First-principles data

CaBeO2 (I-42d) by r2SCANh => theoretical minimum direct energy gap 6.49 eV, D_calc 3.35 g cm⁻³, decomposition energy (negative if stable) 190 meV per atom
PdAg3 (Cmmm) by r²SCAN => incompressibility 122 GPa
Na2Sr7O8 (P-3m1) by G0W0 with the Bethe-Salpeter equation (from r2SCAN) => theoretical optical energy gap from BSE on top of G0W0 5.09 eV, energy of the lowest-lying direct excitonic state at the G₀W₀+BSE level 5.09 eV, theoretical electron–hole binding energy counted in the optical gap E_opt 0.62 eV
RbSr2Mo2O8(OH)·H2O (Cm) by r²SCAN => formation energy from the elements -2.24 eV/atom
Zr5TlB8Bi (P-6m2) by r2SCAN+rVV10 => D_calc 7.96 g cm⁻³, decomposition energy (negative if stable) 46 meV per atom, cohesive energy (E_coh) 6.57 eV/atom, D(EF) 0.19 per eV per atom
YTcN2 (Pnma) by r²SCAN => formation energy from the elements -1.06 eV/atom
Mg3ZnO3(OH)F (P-3m1) by HSE06+D3 => theoretical band gap 2.14 eV
CuPt-ordered InAs0.5P0.5 by HSE => theoretical minimum direct energy gap 0.76 eV, theoretical band gap with SOC 0.66 eV
CdRh2S4 (Fd-3m) by HSE => theoretical band gap 1.95 eV
molybdenum trioxide (R-3) by r2SCAN+U => G 27 GPa, Young's modulus E 64 GPa
Ba3Ge4Te (R3c) by r2SCAN+rVV10 => formation energy from the elements -0.93 eV/atom
(010) Ga5Al3GeO14 surface (Cm) by r²SCAN => γ_surf 1.86 J/m²
ScH2I (P21/m) by r²SCAN => formation energy from the elements -0.78 eV/atom
(103) ZrMnFe surface (Imma) by r²SCAN => E_vac − EF 3.75 eV
NaCa3C16Cl3 (P3m1) by r2SCAN+rVV10 => cell volume per atom 14.7 A^3/atom
(201) NaCuSnTe2 surface (Pnma) by r2SCAN+rVV10 (remark: perhaps lowered by a distortion) => γ_surf 0.30 J/m²
Ti6Sn3C4 (P-6m2) by r²SCAN => D_calc 6.21 g cm⁻³, cohesive energy (E_coh) 6.05 eV/atom, D(EF) 0.269 per eV per atom
Ca3Y2SiS4 (C2/m) by r²SCAN => cell volume per atom 23.5 A^3/atom
Cd4Se3S (Pmn21) by HSE06+D3 => net magnetic moment μ 0.00 μB per atom
Pb2ZnTeF4 (Pmn2_1) by HSE => theoretical minimum direct energy gap 2.79 eV, theoretical band gap with SOC 2.35 eV
ThMo6Se8 (R-3), neutral vacant Se site, Se-rich limit by r²SCAN => defect formation enthalpy ΔHf 3.13 eV
Na2Tb3Mg2Zr2B8 (P-3m1) by r²SCAN (remark: 4f moments left out) => net magnetic moment μ 0.00 μB per atom
CsLi4AlAs2S (Ibam) by r2SCAN+rVV10 => formation energy from the elements -1.00 eV/atom
Li4Cr5F30 (P-1) by r2SCAN+U+rVV10 => D_calc 3.27 g cm⁻³, decomposition energy (negative if stable) 2 meV per atom
NiPt2Sb3 (P6_3/mmc) by r²SCAN => incompressibility 133 GPa
CsGa3Te4 (Cmmm) by HSE => theoretical band gap 1.59 eV
lead-tin yellow type I (P4_2/mbc) by DD-r2SCANH with spin-orbit coupling => bandgap difference (lowest direct − fundamental, DD-r2SCANH) 0.04 eV
(111) FeNiB2 surface (Amm2) by r²SCAN => γ_surf 2.08 J/m²
cubic sodium molybdate by r2SCANh => formation energy from the elements -2.22 eV/atom [lab value: formation enthalpy = -1466 kJ/mol (powder, 298.15 K, solution calorimetry in NaOH solution)]
Ba2La(CO3)3F (P21/m) by a fit to the RPA's screening (on r2SCAN's bands) => inverse screening length μ 1.42 Å⁻¹
CsNbB2O6 (Pmn2_1) by derived from HSE06, and from the study of self-trapping (r2SCAN, with the carrier's self-interaction removed) => theoretical band-gap energy reduced by the depth of the small hole polaron level 2.30 eV
ZnV3O8 (Iba2) by r2SCAN+U => theoretical band gap 1.59 eV